Q: What does r2SCAN+rVV10 give for wurtz-kesterite Li2ZnSnS4?
A: The calculated largest E_g near the Fermi energy is 2.711 eV and the calculated HOMO-LUMO gap is 2.711 eV.
Experimentally, Li2ZnSnS4 (Pc) has a band gap of 2.87 eV (powder, diffuse reflectance).

Task: estimate the HSE06 result for gold on the calcium site (Au_Ca) in cubic CaSiO3 perovskite (1-in-8 replacement) (remark: doubtful: the cell's symmetry or starting geometry may have kept it from a lower structure).
Answer: calculated largest E_g near the Fermi energy 4.025 eV and calculated HOMO-LUMO gap 0.468 eV

Q: What does GGA-PBEsol give for As substituting for O (site 7 of 8) in AgNb3O8 (Cm) (1 in 24)?
A: The calculated largest E_g near the Fermi energy is 0.982 eV and the calculated HOMO-LUMO gap is 0.000 eV.

Task: estimate the GGA-PBEsol result for Al6P2As3Sb (No. 6).
Answer: calculated largest E_g near the Fermi energy 0.596 eV and calculated HOMO-LUMO gap 0.596 eV

Q: What does HSE03 give for zircon ScVO4?
A: The calculated largest E_g near the Fermi energy is 3.987 eV and the calculated HOMO-LUMO gap is 3.987 eV.
When ScVO4 (I41/amd) is measured, the optical gap is 3.49 eV (77 K, lowest band of the luminescence excitation spectrum).

Q: What does SCAN0 give for a neutral antimony vacancy (V_Sb) in ScZn2SbO6 (No. 146) (40 atoms per supercell)?
A: The calculated largest E_g near the Fermi energy is 1.662 eV, the calculated HOMO-LUMO gap is 1.579 eV, the total spin moment per cell is 5 μ_B and the largest local spin magnetic moment μ_spin is 0.747 μ_B.

Task: estimate the r²SCAN result for Sc7AlN8 (No. 10).
Answer: calculated largest E_g near the Fermi energy 0.484 eV and calculated HOMO-LUMO gap 0.484 eV

Task: estimate the HSE06 result for Hg2GeSe4 (No. 82).
Answer: calculated largest E_g near the Fermi energy 1.289 eV and calculated HOMO-LUMO gap 1.289 eV
As measured, it has a band gap of 1.17 eV (low-temperature tetragonal).

Task: estimate the DD-r2SCANH result for copper on the zinc site (Cu_Zn) (site 4 of 6) in Zn6S3Se2Te (No. 156) (1-in-18 replacement).
Answer: calculated largest E_g near the Fermi energy 1.391 eV and calculated HOMO-LUMO gap 0.000 eV

Task: estimate the LDA result for Cl substituting for O in Ba2MgB2O6 (R-3m) (1 in 24).
Answer: calculated largest E_g near the Fermi energy 2.942 eV and calculated HOMO-LUMO gap 0.847 eV

Task: estimate the HSE06 result for Ge substituting for Ni in Ba3NiO4 (R-3c) (1 in 4).
Answer: calculated largest E_g near the Fermi energy 2.800 eV, calculated HOMO-LUMO gap 2.800 eV, total spin moment per cell 6 μ_B and largest local spin magnetic moment μ_spin 1.530 μ_B

Q: What does DD-RSH-CAM give for a neutral Cu interstitial in NaAg2SbBr6 (R3) (30-atom cell)?
A: The calculated largest E_g near the Fermi energy is 2.234 eV, the calculated HOMO-LUMO gap is 2.234 eV, the total spin moment per cell is 1 μ_B and the largest local spin magnetic moment μ_spin is 0.438 μ_B.

Q: What does HSE06 give for a neutral potassium vacancy (V_K) in KBaSb (No. 157) (27 atoms per supercell) (remark: doubtful: the moment doesn't fit the electron count, so bands are partly filled on this k-mesh)?
A: The calculated largest E_g near the Fermi energy is 1.055 eV, the calculated HOMO-LUMO gap is 0.000 eV, the total spin moment per cell is 0.752 μ_B and the largest local spin magnetic moment μ_spin is 0.308 μ_B.

Task: estimate the N12 result for a neutral Te vacancy (site 6 of 6) in Cd2HgZn3Te6 (Pm) (24-atom cell).
Answer: calculated largest E_g near the Fermi energy 0.901 eV and calculated HOMO-LUMO gap 0.901 eV

Task: estimate the HSE06 result for sodium on the silicon site (Na_Si) (site 2 of 2) in alpha-Si3N4 (1-in-24 replacement) (remark: doubtful: the cell isn't fully relaxed).
Answer: calculated largest E_g near the Fermi energy 4.051 eV, calculated HOMO-LUMO gap 1.022 eV, total spin moment per cell 3 μ_B and largest local spin magnetic moment μ_spin 0.565 μ_B
In experiments on undoped Si3N4 (P31c), the optical gap is 5.6 eV (powder, diffuse reflectance edge).

Q: What does r2SCAN0 give for Rb2NaInI4 (P2/m)?
A: The calculated largest E_g near the Fermi energy is 4.342 eV and the calculated HOMO-LUMO gap is 4.342 eV.

Q: What does r²SCAN give for Se substituting for Te (next to 2 Cd and 2 Hg) in Cd3HgTe4 (P-4m2) (6.25% Se)?
A: The calculated largest E_g near the Fermi energy is 0.640 eV and the calculated HOMO-LUMO gap is 0.640 eV.
In the lab, Cd0.75Hg0.25Te (alloy, F-43m) shows an optical gap of 1.03 eV (film, electrodeposited, annealed at 300 C, optical absorption).

Q: What does HSE06 give for Hg2Sb2O7 (Fd-3m)?
A: The calculated largest E_g near the Fermi energy is 1.482 eV and the calculated HOMO-LUMO gap is 1.482 eV.

Task: estimate the HSE06 result for Zr substituting for Sc in LiSc2NbN4 (Fmm2) (1 in 8).
Answer: calculated largest E_g near the Fermi energy 1.261 eV and calculated HOMO-LUMO gap 0.000 eV

Q: What does GW (G0W0 from r2SCAN) give for gold on the indium site (Au_In) in In2S3 (No. 167) (1-in-12 replacement)?
A: The calculated largest E_g near the Fermi energy is 1.146 eV and the calculated HOMO-LUMO gap is 1.146 eV.
Experiment gives undoped In2S3 (I41/amd) a band gap of 2.1 eV.

Q: What does r2SCAN+rVV10 give for a neutral C vacancy in a sheet of CoC4N2H4Cl2 (26-atom cell) (remark: doubtful)?
A: The calculated largest E_g near the Fermi energy is 0.914 eV and the calculated HOMO-LUMO gap is 0.914 eV.

Q: What does RS-DDH give for lithium on the indium site (Li_In) in YInO3 (No. 185) (1-in-6 replacement)?
A: The calculated largest E_g near the Fermi energy is 2.523 eV, the calculated HOMO-LUMO gap is 2.523 eV, the total spin moment per cell is 2 μ_B and the largest local spin magnetic moment μ_spin is 0.798 μ_B.
In the lab, undoped YInO3 (P63cm) shows a band gap of 3.8 eV (powder, diffuse reflectance edge).

Task: estimate the r²SCAN result for Sb substituting for P in Al4PAs3 (I-42m) (1 in 5).
Answer: calculated largest E_g near the Fermi energy 1.677 eV and calculated HOMO-LUMO gap 1.677 eV

Q: What does r2SCAN+D3(BJ)-ATM give for copper on the cadmium site (Cu_Cd) in CdZn3O4 (No. 31) (1-in-4 replacement)?
A: The calculated largest E_g near the Fermi energy is 0.457 eV and the calculated HOMO-LUMO gap is 0.457 eV.
Experiment gives CdZn3O4 (alloy, P63mc) a band gap of 2.46 eV (film, near-band-edge luminescence).

Task: estimate the HSE06 result for Ag2AlAsS4 (P1).
Answer: calculated largest E_g near the Fermi energy 1.905 eV and calculated HOMO-LUMO gap 1.905 eV

Q: What does GGA-PBEsol give for In2AlSb3 (No. 8)?
A: The calculated largest E_g near the Fermi energy is 0.201 eV and the calculated HOMO-LUMO gap is 0.201 eV.

Task: estimate the HSE06 result for selenium on the tellurium site (Se_Te) in CdZn3S2Te2 (No. 115) (1-in-8 replacement).
Answer: calculated largest E_g near the Fermi energy 1.724 eV and calculated HOMO-LUMO gap 1.724 eV

Q: What does HSE06+D3(BJ) give for HfSn2Se6 (P-3m1)?
A: The calculated largest E_g near the Fermi energy is 1.196 eV and the calculated HOMO-LUMO gap is 1.196 eV.

Q: What does HSE06 give for copper on the manganese site (Cu_Mn) in a sheet of Ca2MnI6 (1-in-4 replacement) (remark: doubtful: the cell's symmetry or starting geometry may have kept it from a lower structure)?
A: The calculated largest E_g near the Fermi energy is 3.077 eV and the calculated HOMO-LUMO gap is 1.029 eV.

Q: What does r²SCAN give for neutral interstitial arsenic (As_i) in InAl7P2As6 (No. 6) (32 atoms per supercell)?
A: The calculated largest E_g near the Fermi energy is 0.531 eV and the calculated HOMO-LUMO gap is 0.000 eV.

Q: What does HSE06 give for an atomically thin sheet of MgSn3O4?
A: The calculated largest E_g near the Fermi energy is 3.133 eV and the calculated HOMO-LUMO gap is 3.133 eV.

Task: estimate the LDA result for germanium on the aluminum site (Ge_Al) (site 1 of 3) in Ga3Al3P5Sb (No. 8) (1-in-9 replacement).
Answer: calculated largest E_g near the Fermi energy 0.568 eV and calculated HOMO-LUMO gap 0.000 eV